Crystal	Symmetry	Case	experimental value	Method	Result
scheelite-type YVO4	I41/a	-	a = 5.04, c = 11.24 Å (powder, X-ray diffraction)	PBEsol	lattice parameter along the a axis 5.005 angstrom; c-axis lattice parameter 11.13 angstrom
Cu4In	C2/c, No. 15	-	-	r2SCAN	lattice parameter along the a axis 6.662 angstrom; b 12.50 angstrom; c-axis lattice parameter 4.077 angstrom
Pb3Sn2HgTe6	Pm	-	-	r2SCAN	lattice parameter along the a axis 7.888 angstrom; b 4.514 angstrom; c-axis lattice parameter 11.25 angstrom
IrPdRh6	P4/mmm, No. 123	substitutional copper on the palladium site, 1-in-4 replacement	-	r2SCAN	lattice parameter along the a axis 3.807 angstrom; c-axis lattice parameter 7.632 angstrom; avg. dopant–NN distance (12 neighbors) 2.692 angstrom; per-atom volume change ΔV/V_0 -0.606 %